Computed values

Within DFT-LDA, Nb₅CN₄ in R3̄m, no. 166 (9 GPa) is found to have a density of states N(E) averaged over approximately EF ± 0.2 eV of 0.416 states/eV per atom.
Within DFT-LDA, ordered Si₂.₅Ge₀.₅C₂ in R3m, no. 160 is found to have a density of states N(E) averaged over approximately EF ± 0.2 eV of 0.189 states/eV per atom.
sodium indium oxide (NaInO₂) in R3̄m, no. 166 ((0001) biaxial strain, ε = +0.8%) was studied in revPBE+D3, where its me* equals 0.27 m0.
Within DFT (PBE), SnCuPF in P4/mmm, no. 123 is found to have an average volume per atom of 17.9 Å³ per atom.
NbSbF in R3m, no. 160 was studied in PBE+D3(BJ), where its density of states N(E) averaged over approximately EF ± 0.2 eV equals 0.433 states/eV per atom and its average vF equals 5.000 10⁵ m/s.
beta-Ga₂O₃ was studied in MACE-MPA-0 (machine-learned potential), where its average volume per atom equals 10.9 Å³ per atom. In experiments on it, the volume is 10.44 Å³/atom (273 K, diffraction).
Within DFT (PBEsol), the Fe-Pt-Pd-Ni compound FePtPd₂Ni₄ in Pmm2, no. 25 ((010) biaxial strain, ε = +1%) is found to have an average volume per atom of 12.4 Å³ per atom.
Within rev-vdW-DF2, ordered W₀.₅Mo₀.₅O₃ in P2₁/m, no. 11 ((001) biaxial strain, ε = -1%) is found to have a lattice parameter along the a axis of 3.802 Å, a b of 3.701 Å, a unit-cell parameter c of 14.44 Å, a D_calc of 6.144 g cm⁻³, a mean distance to the closest neighbouring atom of 1.786 Å and a distance from tungsten to the closest atom in its first coordination shell of 1.707 Å.
Within PBE+U, Fe₆SiO₈ in P6₃mc, no. 186 is found to have a lattice parameter along the a axis of 6.771 Å and a unit-cell parameter c of 11.48 Å.
yavapaiite-type BaMoP₂O₈ ((001) biaxial strain, ε = +1%) was studied in DFT (PBEsol), where its maximum spin magnetic moment on a single atom equals 1.662 μB, its energy relative to the unstrained structure equals 0.903 meV atom⁻¹ and its direction-averaged in-plane stress σip (positive for tension) equals 1.300 GPa. Experimentally, unstrained BaMoP2O8 (monoclinic yavapaiite-type, C2/m) has an ordered moment of 1.42 μB (for Mo, 1.5 K, neutron powder diffraction).
indium gallium antimonide (In₂GaSb₃) in P3m1, no. 156 was studied in DFT (PBE), where its formation energy per atom equals -0.12 eV/atom.
Ti₂SiO₆ in C2, no. 5 (-2% [001] uniaxial strain) was studied in DFT (PBE) (remark: doubtful), where its me* equals 1.80 m0.
PbSiS₂F₂ in Pmn2₁, no. 31 was studied in rev-vdW-DF2, where its lattice parameter along the a axis equals 4.693 Å, its b equals 9.284 Å, its unit-cell parameter c equals 5.666 Å, its D_calc equals 4.539 g cm⁻³ and its mean distance to the closest neighbouring atom equals 2.035 Å.
Within DFT (PBE), GaAlNP in P3m1, no. 156 is found to have an average volume per atom of 15.5 Å³ per atom.
Within DFT (PBEsol), thortveitite (Sc₂Si₂O₇) (+2% biaxial strain parallel to (001), zero out-of-plane strain) is found to have a me* of 2.06 m0.
Within r2SCAN meta-GGA, η-AuSn₄ in Ccce, no. 68 (+1% biaxial strain parallel to (001), zero out-of-plane strain) is found to have a computed bandgap of 0.00 eV.
Ga3AlP4 in P3m1 (-1% uniaxial strain along [0001]) was studied in MACE-MPA-0 (machine-learned potential), where its energy relative to the unstrained structure equals 1.120 meV atom⁻¹ and its σ (uniaxial, tension positive) equals -1.711 GPa.
scandium copper indium oxide (ScCu₂InO₄) in C2/m, no. 12 was studied in MACE-MPA-0 (machine-learned potential), where its average volume per atom equals 13.8 Å³ per atom.
Within DFT (PBEsol), CsRbAgAuCl₆ in F4̄3m, no. 216 is found to have an average volume per atom of 25.9 Å³ per atom.
HfCoGe₂Si₂ in R3m, no. 160 ((112̄0) biaxial strain, ε = -1%) was studied in PET-MAD-S 1.6 (machine-learned potential), where its energy relative to the unstrained structure equals 2.748 meV atom⁻¹ and its direction-averaged in-plane stress σip (positive for tension) equals -2.665 GPa.
lead cadmium iodide (PbCdI₄) in P3m1, no. 156 ((0001) biaxial strain, ε = +1.2%) was studied in PET-OMAD-S+D3(BJ) (machine-learned potential), where its average volume per atom equals 35.1 Å³ per atom.
Al4As3Sb in Amm2 was studied in PET-OMat-S (machine-learned potential) (remark: without LO-TO splitting), where its ω_max(Γ) equals 364 cm⁻¹.
the La-Ag-Cu compound LaAgCu in P6̄m2, no. 187 was studied in DFT (PBE), where its density of states N(E) averaged over approximately EF ± 0.2 eV equals 0.717 states/eV per atom and its average vF equals 4.785 10⁵ m/s.
Within DFT-LDA, the Mg-Sc-Ta compound Mg₂ScTa in Pmm2, no. 25 is found to have an average volume per atom of 19.4 Å³ per atom.
GeSi3O8 in C2 (-2% biaxial strain in the (001) plane) was studied in PBE+D3(BJ), where its me* equals 0.60 m0.
Within SevenNet-l3i5 (machine-learned potential), ordered Hf₀.₃₇₅Ti₀.₆₂₅N in Pmmm, no. 47 is found to have an average volume per atom of 10.5 Å³ per atom.
stannite-type Cu₂HgSnSe₄ (+1.5% [001] uniaxial strain) was studied in r2SCAN meta-GGA, where its energy relative to the unstrained structure equals 0.602 meV atom⁻¹ and its σ (uniaxial, tension positive) equals 0.557 GPa.
Within SevenNet-l3i5+D3(BJ) (machine-learned potential), K2AuF5 in Cmcm is found to have a formation energy per atom of -2.00 eV/atom.
Within DFT (PBEsol), ordered Cd₀.₅Zn₀.₅S₀.₅Se₀.₅ in Pmm2, no. 25 is found to have a formation energy per atom of -0.66 eV/atom.
ordered Ga₀.₇₅In₀.₂₅Sb in R3m, no. 160 was studied in PET-OMat-S (machine-learned potential), where its formation energy per atom equals -0.12 eV/atom.
Within SevenNet-l3i5 (machine-learned potential), ordered Sn₀.₇₅Ge₀.₂₅S in Cm, no. 8 (remark: doubtful: it includes the strain energy of another functional's geometry) is found to have a formation energy per atom of -0.38 eV/atom.
the Ru-Co compound Ru₂Co in P3̄m1, no. 164 (using the Ru₂Pt cell parameters) was studied in r2SCAN meta-GGA, where its magnetization M equals 0.62 μB/atom.